First-principles data

| Formula | Symmetry | Case | Method | Atomic volume [Å³ per atom] | observed |
|---|---|---|---|---|---|
| TaIrCo4 | F-43m, No. 216 | - | PET-OMat-S (machine-learned potential) | 12.4 | - |
| AlGe2Sb | I-42d, No. 122 | (001) biaxial strain, ε = -0.8% | LAK | 27.5 | - |
| AlZn3 | R-3m, No. 166 | (0001) biaxial strain, ε = -3% | r2SCAN-L | 15.1 | - |
| Cs2CaS2 | Ibam | - | optB88-vdW | 37.8 | - |
| alpha-WSnO4 | - | - | r2SCAN | 13.8 | volume 13.65 Å³/atom (diffraction) |
| WRh | Pmma, No. 51 | - | r2SCAN+SOC | 14.6 | - |
| Cs2ZnSnTe4 | I-42m, No. 121 | - | HSE06 | 39.6 | - |
| Hf2V3Cu | R-3m, No. 166 | - | r2SCAN | 15.8 | - |
| BaHfSe3 | R-3c, No. 167 | - | r2SCAN | 28.1 | - |
| ordered Si0.5Ge0.5SSe | P1, No. 1 | - | mBEEF | 26.4 | - |
| SrScIn | P4/nmm, No. 129 | - | optPBE-vdW | 32.3 | - |
| InSiTe2S | C2, No. 5 | 0.5 GPa | PET-OMat-S+D3(BJ) (machine-learned potential) | 27.1 | - |
| ordered In0.4Ga0.2Al0.4Sb | R3m, No. 160 | - | r2SCAN+D3(BJ)-ATM | 31.2 | - |
| Ti4CAs2N | P-3m1 | - | r2SCAN+SOC | 13.0 | - |
| Ti2CSb | P63/mmc | - | mBEEF | 14.6 | - |
| Ni5InTe | P4/mmm, No. 123 | - | HSE06 | 13.9 | - |
| CsPbBr3 | R-3c, No. 167 | (0001) biaxial strain, ε = -1.5% | ωB97X | 41.3 | unstrained CsPbBr3 (Pnma): volume 39.66 Å³/atom (293 K, diffraction) |
| Ni6BSi2 | P-62m | - | PBEsol | 10.0 | volume 10.38 Å³/atom (diffraction) |
| Al2O3 | Cmc21, No. 36 | (001) biaxial strain, ε = +2% | PET-OMat-S (machine-learned potential) | 13.9 | unstrained Al2O3 (R-3c): volume 8.47 Å³/atom (diffraction) |
| AlB2N3 | I-4m2 | at 4.5 GPa | LAK | 7.3 | - |
| ordered Ba0.75Ca0.25Te | Cmmm, No. 65 | (001) biaxial strain, ε = +2% | LDA | 38.9 | - |
| SrAgPO4 | I-4 | - | MACE-MPA-0 (machine-learned potential) | 18.5 | - |
| L12 Ni3Co | Pm-3m | +1.6% biaxial strain in the (001) plane | PBEsol | 10.5 | - |
| Mg2AuGaSe4 | I-42m, No. 121 | 8 GPa | PBEsol+SOC | 22.4 | - |
| Au2HgSnTe4 | I-42m, No. 121 | - | r2SCAN | 33.3 | - |
| ordered NbSe0.5S1.5 | Cm, No. 8 | - | r2SCAN+D3(BJ) | 20.3 | - |
| AlGaN2 | P4/nmm | 2 + 2 superlattice | PBEsol | 8.9 | - |
| Cd7S2Se2Te3 | R3m, No. 160 | - | SG4 | 29.7 | - |
| LaNi2P2 | I4/mmm, No. 139 | (001) biaxial strain, ε = -1% | AM05 | 14.7 | unstrained LaNi2P2 (I4/mmm): volume 15.47 Å³/atom (diffraction) |
| WMnFeAl | F-43m, No. 216 | (001) biaxial strain, ε = +2% | r2SCAN | 12.6 | - |
| Na2Pb2S3 | C2/m | +1.5% uniaxial strain along [001] | PET-OMAD-S (machine-learned potential) | 28.5 | - |
| HfPbO4 | P-421m | - | r2SCAN+SOC | 13.3 | - |